Simulation summary

Formula; Space group; System; experiment; Theory; Calculated band-gap energy [eV]
silver subfluoride (Ag2F); P-3m1; (11-20) surface, 4.4 Å film; bulk Ag2F (P-3m1): band gap = 0 eV (a metal, no gap); DFT (PBEsol); 0.00
M-YTaO4; C2/c; -; optical gap = 5.0 eV (single crystal, absorption edge from Tauc plots of polarized transmittance); revTPSS; 4.13
ScInN2; P3m1; (11-20) surface plane, 7.1 Å slab; -; optB88-vdW; 1.32
NiAgAl2; R-3m; (11-20) surface plane, 7.0 Å slab; -; r2SCAN+rVV10; 0.00
MoSTe; R3m; sheet, 1-layer slab; -; HSE06 hybrid DFT; 1.53
InAlP2; P3m1; (11-20) surface plane, 6.0 Å slab; Al0.5In0.5P (alloy, F-43m): smallest direct gap = 2.69 eV (film, 5 K); DFT (PBEsol); 1.10
hexagonal diamond (C); -; (10-10) surface plane, 8.7 Å film with H-terminated surfaces; bulk C (phase not stated): band gap = 5.4 eV; SCC-DFTB+LJ (tight binding); 7.08
GeSiN2O; Cm; (010) surface plane, 7.5 Å slab; -; DFT (PBE); 1.52
B4 ZnO; -; -; band gap = 3.3 eV (adamantine, 300 K); DFT-LDA; 0.74
C40 TaSi2; P6222; (0001) surface, 13.1 Å film; bulk TaSi2 (P6422): band gap = 0 eV (a metal, no gap); DFT (PBEsol); 0.00
Tl3AsSe2S; Cm; -; -; HSE06@PBE; 1.19
InScO3; R32; -; -; HSEsol; 4.39
Na3S2O; P3; -; -; PBEsol0; 3.01
Sr2PbAl3Ge3H3; R3; -; -; DFT (PBEsol); 0.29
Ga2AlP3; I-4m2; -; -; PBE+D3; 1.62
BaPbHfZrO6; Pmmm; -; -; r2SCAN meta-GGA; 3.94